Computed values

When Ir1 Mg1 Sc2 in P4/mmm is calculated with HSE06, the cell volume per atom is 20.6 Å3/atom.

When Ba1 Na1 Te3 Y1 in Cmcm is calculated with PBEsol, the cell volume per atom is 32.6 Å3/atom.

When Co2NiGa3 in P4/mmm is calculated with r²SCAN, the cell volume per atom is 11.7 Å3/atom.

When Au1 Fe2 Mo1 N1 in P4/mmm is calculated with LAK (remark: doubtful), the cell volume per atom is 13.4 Å3/atom.

When Zr3Ir in Pm-3n is calculated with r²SCAN, the cell volume per atom is 19.7 Å3/atom. In experiments on Zr3Ir (I-42m), the volume is 20.59 Å³/atom (diffraction).

We ran HSE06 on N2 O1 Sc1 Ta1 in Fmmm and found that its cell volume per atom is 11.6 Å3/atom.

We ran PBEsol on Ge1 N1 Y3 in Pm-3m and found that its cell volume per atom is 20.2 Å3/atom.

When Cu2 Ge1 Hg1 Se1 Te3 in Cm is calculated with r²SCAN, the cell volume per atom is 27.3 Å3/atom.

We ran PET-OMAD-S (machine-learned potential) on Hg2 Se3 Zn1 in P-3m1 and found that its cell volume per atom is 21.2 Å3/atom.

When Nd1 Ni4 Si1 in Cmmm is calculated with SevenNet-l3i5 (machine-learned potential), the cell volume per atom is 14.2 Å3/atom.

When La1 O6 Rh2 in P-31m (biaxially strained by +2.4% in the (10-10) plane) is calculated with PBEsol, the cell volume per atom is 13.5 Å3/atom.

We ran r2SCAN0 on MoGe2 in P6222 (-0.75% biaxial strain in the (0001) plane) and found that its cell volume per atom is 14.5 Å3/atom. In experiments on unstrained MoGe2 (Pnma), the volume is 15.65 Å³/atom (diffraction).

We ran PBEsol on Ag1 Mo4 in I4/m and found that its cell volume per atom is 15.6 Å3/atom.

We ran PBEsol on O8 Si3 Sn1 in P2/m and found that its cell volume per atom is 8.9 Å3/atom.

When chalcopyrite silver aluminum diselenide (+1% strain applied along the [001] axis) is calculated with WC, the cell volume per atom is 24.2 Å3/atom. Measurements on unstrained AgAlSe2 (I-42d) find a volume of 23.83 Å³/atom (diffraction).

We ran PBEsol on K2HgSiSSe3 in Cm and found that its cell volume per atom is 27.9 Å3/atom.